Computed values

tetragonal Ti2Fe4SnC (titanium iron tin carbide) in P4/mmm, #123 (ε_biax = -3.6% in the (100) plane) was studied in PET-OMat-S (machine-learned potential), where its volume per atom equals 11.4 Å3/atom.
Within DFT-PBE, orthorhombic GaInPAs in Pmm2, #25 is found to have a volume per atom of 25.0 Å3/atom.
Within r2SCAN+rVV10, Pt2Re2SeTe7 in P3m1 is found to have a volume per atom of 25.3 Å3/atom.
trigonal ordered HgS0.5Te0.5 in P3m1, #156 was studied in PET-OMat-S (machine-learned potential), where its volume per atom equals 31.9 Å3/atom.
YRu3Si2 in P6/mmm was studied in DFT-PBEsol, where its volume per atom equals 15.8 Å3/atom.
Within DFT-PBEsol, tetragonal Nd2ZnTiO6 (neodymium zinc titanium oxide) in P4/mmm, #123 is found to have a volume per atom of 11.6 Å3/atom.
Within DFT (LDA), wurtzite aluminum arsenide in P63mc, #186 (ε_biax = +3% in the (0001) plane) is found to have a volume per atom of 23.5 Å3/atom. Experiment gives unstrained AlAs (F-43m) a volume of 22.67 Å³/atom (diffraction).
cubic Y3ScCu4 intermetallic in Im-3m, #229 (ε_biax = +0.5% in the (111) plane) was studied in DFT-r2SCAN, where its volume per atom equals 19.9 Å3/atom.
Within PET-OMAD-S (machine-learned potential), ZnIn in C2/m is found to have a volume per atom of 20.3 Å3/atom.
δ-vanadium nitride was studied in LAK, where its volume per atom equals 8.9 Å3/atom. In experiments on VN (Fm-3m), the volume is 8.82 Å³/atom (293 K, diffraction).
Within PBE+D3(BJ), monoclinic AlB3Sb4 in C2/m, #12 is found to have a volume per atom of 19.9 Å3/atom.
cubic La2TiCoO6 (lanthanum titanium cobalt oxide) in Fm-3m, #225 (at p = 4 GPa) was studied in DFT-PBEsol (remark: doubtful), where its volume per atom equals 11.2 Å3/atom.
Within PBE+D3(BJ), tetragonal ordered W0.75Mo0.25Se3 in P4, #75 is found to have a volume per atom of 27.7 Å3/atom.
Within DFT-r2SCAN, cubic Mg2AgZn intermetallic in Fm-3m, #225 is found to have a volume per atom of 17.7 Å3/atom.
Within DFT-PBEsol, Ta2VC3 in I4/mmm (+0.75% biaxial strain in the (001) plane) is found to have a volume per atom of 10.5 Å3/atom.
rhombohedral NaCrSe2 (sodium chromium selenide) in R-3m, #166 (ε_biax = +1% in the (0001) plane) was studied in DFT-r2SCAN, where its volume per atom equals 20.9 Å3/atom. When unstrained NaCrSe2 (R-3m) is measured, the volume is 20.34 Å³/atom (4 K, diffraction).
face-centered cubic gold was studied in DFT-PBEsol, where its volume per atom equals 17.0 Å3/atom. Measurements on it find a volume of 16.96 Å³/atom (diffraction).
tetragonal TaTe4 (tantalum tetratelluride) in P4/mcc, #124 (ε_biax = -2.4% in the (001) plane) was studied in PET-MAD-S 1.6 (machine-learned potential), where its volume per atom equals 28.9 Å3/atom. As measured, unstrained TaTe4 (P4cc) has a volume of 28.89 Å³/atom (diffraction).
cubic Mg2Pb (magnesium plumbide) in Fm-3m, #225 was studied in vdW-DF2, where its volume per atom equals 29.7 Å3/atom. Measurements on it find a volume of 26.62 Å³/atom (diffraction).
Within DFT-PBE, trigonal LaLuAl2O6 (lanthanum lutetium aluminum oxide) in P-3m1, #164 is found to have a volume per atom of 12.5 Å3/atom.
rhombohedral InBN2 in R3m, #160 (at p = 2.5 GPa) was studied in PET-OMAD-S (machine-learned potential), where its volume per atom equals 10.3 Å3/atom.
Within MACE-MPA-0 (machine-learned potential), monoclinic Ti2SiO6 in C2, #5 (uniaxial strain ∥ [001]: -1%) is found to have a volume per atom of 17.1 Å3/atom.
Within PW91, BCT-zinc oxide (ε_biax = +1% in the (001) plane) is found to have a volume per atom of 12.8 Å3/atom. In experiments on unstrained ZnO (P63mc), the volume is 11.80 Å³/atom (diffraction).
zinc blende Sn0.5Ge0.5 (ε_biax = +3% in the (001) plane) was studied in RPBE, where its volume per atom equals 32.1 Å3/atom.
cubic Cs2LiInCl6 (cesium lithium indium chloride) in Fm-3m, #225 was studied in DFT-PBE, where its volume per atom equals 28.9 Å3/atom. In experiments on Cs2LiInCl6 (R-3m), the volume is 28.02 Å³/atom (diffraction).
Al2CS in P3m1 was studied in DFT-PBE, where its volume per atom equals 15.8 Å3/atom.
PdIr3GeSi3 in Pm was studied in SevenNet-l3i5 (machine-learned potential), where its volume per atom equals 15.0 Å3/atom.
Within PBE+D3(BJ), TaMoSe4 in P-6m2 is found to have a volume per atom of 20.5 Å3/atom.
NaNiSe2 in C2/c was studied in PET-OMat-S (machine-learned potential) (remark: doubtful: it relaxed to a cell whose proportions differ from the given one's by over 8%), where its volume per atom equals 21.5 Å3/atom.
Within DFT-r2SCAN, monoclinic Mo2NbGeSi5 in Cm, #8 is found to have a volume per atom of 14.0 Å3/atom.
Within PET-OMat-S (machine-learned potential), monoclinic Pt2PdRuSi4 (platinum palladium ruthenium silicide) in Pm, #6 is found to have a volume per atom of 14.9 Å3/atom.
Within MACE-MPA-0 (machine-learned potential), hexagonal BaCuP (barium copper phosphide) in P63/mmc, #194 (at p = 1 GPa) is found to have a volume per atom of 23.2 Å3/atom.